the study of adsorption in HSE06 (starting from r²SCAN's structures) gives the (0001) rhombohedral NiZrO3 surface [R-3, #148] an OH adsorption energy (HSE06) of 1.90 eV.

r²SCAN+rVV10 gives the (100) orthorhombic Ca5Sn2As6 surface [Pbam, #55] (remark: may be polar) an E_surf of 0.77 J/m2.

r²SCAN+rVV10 predicts that cubic Ba4GeAs4 [P-43n, #218] has a density ρ of 5.09 g/cm^3, an E_compound − E_competing phases of -13 meV atom⁻¹ and an energy of cohesion of 4.01 eV per atom. Experiment gives Ba4GeAs4 (P-43n) a density of 5.04 g/cm³ (single crystal, measured density).

r2SCAN meta-GGA predicts that tetragonal Pr2Ti2O5S2 [I4/mmm, #139] has a mean atomic volume of 15.9 Å³/atom.

r2SCAN meta-GGA predicts that melilite-type Ca2BeSi2O7 has a mean atomic volume of 11.4 Å³/atom. Experiment gives it a volume of 11.50 Å³/atom (diffraction).

r2SCAN meta-GGA gives the (-121) triclinic Ba8GaRh7F40 surface [P-1, #2] an E_surf of 0.54 J/m2.

r2SCAN meta-GGA gives the (102) monoclinic Pt6Si5 surface [P2_1/m, #11] a WF of 4.95 eV.

r²SCAN+rVV10 gives tetragonal LaCoSb2 [P4/nmm, #129] (remark: another defect is cheaper) a minimum anti-site pair energy of 2.74 eV.

r2SCAN meta-GGA predicts that tetragonal Ta3Ni [P4_2/n, #86] has a formation energy per atom of -0.07 eV per atom.

r²SCAN+rVV10 predicts that monoclinic HgNO2 [P2_1/c, #14] has a net magnetization of 0.00 μB/atom.

r2SCAN meta-GGA gives the (110) orthorhombic BaLaAlO4 surface [P2_12_12_1, #19] an E_surf of 1.17 J/m2.

HSE06 hybrid DFT gives YSbS3 [P21/c] a computed minimum direct energy gap of 2.52 eV.

r2SCAN meta-GGA gives the (001) tetragonal HfIr2 surface [I4_1/amd, #141] a WF of 4.80 eV.

r²SCAN+rVV10 gives cubic SiAs4S8 [F-43m, #216] a net magnetization of 0.00 μB/atom.

HSE06 hybrid DFT gives sylvite (KCl) a computed bandgap of 6.50 eV. Measurements on it find an optical gap of 7.8 eV (lowest absorption peak).

r2SCAN meta-GGA predicts that the (110) orthorhombic MnFe14Si surface [Cmmm, #65] has an E_surf of 2.44 J/m2.

the study of a defect in DD-RSH-CAM (with r²SCAN+rVV10's lattice and size correction) predicts that a Li atom occupying an In lattice site (Li(In)) in cubic InP [F-43m, #216] has a min(ET − EV, EC − ET) for the deepest defect level in DD-RSH-CAM of 0.59 eV.

r²SCAN, harmonic predicts that Y4Te3 [Cmmm] has a lowest zone-center optical phonon frequency from r2SCAN (imaginary modes shown as negative) of -45 1/cm, a highest optical phonon frequency at the Gamma point calculated with r2SCAN without LO/TO splitting of 206 1/cm, a DFT (r2SCAN) frequency of the lowest-lying period-doubling lattice mode (imaginary taken as negative) of -35 1/cm, a frequency of the leading phonon instability in r²SCAN (negative, 0 if no mode is unstable) of -45 1/cm and a maximum phonon energy ħω_max (r²SCAN) of 206 1/cm.

r2SCAN meta-GGA predicts that the (110) surface of half-Heusler LiMgSb [F-43m] has an E_surf of 0.15 J/m2.

r2SCAN meta-GGA gives the (11-20) rhombohedral MnRh4Ge2 surface [R-3m, #166] a WF of 4.61 eV.

HSE06 hybrid DFT gives the neutral S vacancy (V(S)) in tetragonal Mg3HgS4 [I-42m, #121] a change in net spin moment caused by a single vacancy of 0.00 μ_B.

r2SCAN meta-GGA predicts that the (10-12) surface of SrGeTeO6 [P312] (remark: may be polar) has an E_surf of 1.07 J/m2.

HSE06 hybrid DFT gives TlAuCl4 [C2/c] a computed bandgap of 2.46 eV.

r2SCAN meta-GGA predicts that the (201) tetragonal Nb4CoSi surface [P4/mcc, #124] (without spin polarization) has an E_surf of 2.71 J/m2.

r²SCAN+rVV10 predicts that the (301) monoclinic Sc4ZrO surface [C2/c, #15] has an E_surf of 1.59 J/m2.

HSE06 hybrid DFT predicts that BaIn2O4 [Pnma] has a computed minimum direct energy gap of 3.49 eV. In experiments on BaIn2O4 (monoclinic, P21/c), the band gap is 2.8 eV (powder, diffuse reflectance).

r2SCAN meta-GGA predicts that the (110) surface of CuBS2 [I-42d] has an E_surf of 0.36 J/m2.

r²SCAN+rVV10 predicts that orthorhombic MgZn2Se3 [Imm2, #44] has an incompressibility of 61 GPa.

r²SCAN with independent particles and HSE06's gap, at 589 nm predicts that monoclinic Li2ZrO3 [C2/c] (gap: HSE06, wavelength: 589, thickness: 500) has a real part of the refractive index at 589 nm (provided the direct gap exceeds the photon energy) of 1.95 and an optical birefringence at λ = 589 nm (provided ħω is below the direct bandgap) of 0.069.

HSE06 hybrid DFT predicts that Cu2MoO4 [I41/amd] has a formation energy per atom of -1.29 eV per atom.

DD-RSH-CAM with spin-orbit coupling gives Dion–Jacobson RbSr2Nb3O10 a computed bandgap of 4.17 eV.

r²SCAN+rVV10 predicts that the (102) tetragonal BeZnSn2As4 surface [I-4, #82] has an E_surf of 0.92 J/m2.